PBEsol, Reuss's bound at 300 K run on WC-type MoP finished: BR (300 K, PBEsol) = 227 GPa [experiment: bulk modulus = 213 GPa (WC-type hexagonal, powder, 300 K, high-pressure synchrotron XRD)]
PBEsol, Reuss's bound at 300 K run on Ni₄ScNd (F4̄3m) finished: BR (300 K, PBEsol) = 131 GPa
PBEsol, Reuss's bound at 300 K run on Cu₃Ba₂P₄ (Ibam) finished: BR (300 K, PBEsol) = 73.6 GPa
PBEsol, Reuss's bound at 300 K run on Li2LaSe2I (P-3m1) finished: BR (300 K, PBEsol) = 28.4 GPa
PBEsol, Reuss's bound at 300 K run on NaTlBi2 (P4/mmm) finished: BR (300 K, PBEsol) = 34 GPa
PBEsol, Reuss's bound at 300 K run on Be₂NbB₂ (I4/mmm) finished: BR (300 K, PBEsol) = 211.9 GPa
PBEsol, Reuss's bound at 300 K run on Cd₄Pt₂Sr (P4₂/mnm) finished: BR (300 K, PBEsol) = 77.6 GPa
PBEsol, Reuss's bound at 300 K run on Zr5Pb3P (P63/mcm) finished: BR (300 K, PBEsol) = 106.4 GPa
PBEsol, Reuss's bound at 300 K run on Cu₃K₃P₂ (R3̄m) finished: BR (300 K, PBEsol) = 26.2 GPa
PBEsol, Reuss's bound at 300 K run on B2 MgTm (Pm3̄m) finished: BR (300 K, PBEsol) = 44 GPa
PBEsol, Reuss's bound at 300 K run on YZn2Ga6P8 (R-3m) finished: BR (300 K, PBEsol) = 79.9 GPa
PBEsol, Reuss's bound at 300 K run on Tm4RuHg2Tl (P4/mmm) finished: BR (300 K, PBEsol) = 85.4 GPa
PBEsol, Reuss's bound at 300 K run on Au₂MgPr (P6₃/mmc) finished: BR (300 K, PBEsol) = 82.4 GPa
PBEsol, Reuss's bound at 300 K run on Tm4IrHg3 (Cmmm) finished: BR (300 K, PBEsol) = 85.8 GPa
PBEsol, Reuss's bound at 300 K run on Cu2Si3P5 (C2) finished: BR (300 K, PBEsol) = 99.6 GPa
PBEsol, Reuss's bound at 300 K run on ZnSn(BO3)2 (R-3) finished: BR (300 K, PBEsol) = 147 GPa
PBEsol, Reuss's bound at 300 K run on InHg₃Ni (R3̄m) finished: BR (300 K, PBEsol) = 68.2 GPa
PBEsol, Reuss's bound at 300 K run on SrPd2Si2 (I4/mmm) finished: BR (300 K, PBEsol) = 97 GPa
PBEsol, Reuss's bound at 300 K run on hexagonal NbB₂ finished: BR (300 K, PBEsol) = 290 GPa
PBEsol, Reuss's bound at 300 K run on Ag₄Yb (I4/m) finished: BR (300 K, PBEsol) = 78.9 GPa
PBEsol, Reuss's bound at 300 K run on Sc2CSb (P63/mmc) finished: BR (300 K, PBEsol) = 100.2 GPa
PBEsol, Reuss's bound at 300 K run on LuIr2BeB (I4mm) finished: BR (300 K, PBEsol) = 148.9 GPa
PBEsol, Reuss's bound at 300 K run on AlMoSi (Fdd2) finished: BR (300 K, PBEsol) = 180.8 GPa
PBEsol, Reuss's bound at 300 K run on Ti₂Zr (P6/mmm) finished: BR (300 K, PBEsol) = 109 GPa
PBEsol, Reuss's bound at 300 K run on K₄P₃ (Cmcm) finished: BR (300 K, PBEsol) = 15.6 GPa
PBEsol, Reuss's bound at 300 K run on In₂Hg₂PdCa (Pmma) finished: BR (300 K, PBEsol) = 55 GPa
PBEsol, Reuss's bound at 300 K run on Au₃Ba₂Ge₅ (Ibam) finished: BR (300 K, PBEsol) = 68.4 GPa
PBEsol, Reuss's bound at 300 K run on RuNdSi₃ (I4mm) finished: BR (300 K, PBEsol) = 125 GPa
PBEsol, Reuss's bound at 300 K run on SnWNb₄C₄ (P6̄m2) finished: BR (300 K, PBEsol) = 241 GPa
PBEsol, Reuss's bound at 300 K run on Zr₅SiBi₃ (P6₃/mcm) finished: BR (300 K, PBEsol) = 108 GPa
PBEsol, Reuss's bound at 300 K run on Cu3Si5P8 (C2) finished: BR (300 K, PBEsol) = 101.2 GPa
PBEsol, Reuss's bound at 300 K run on B1 DyAs finished: BR (300 K, PBEsol) = 82 GPa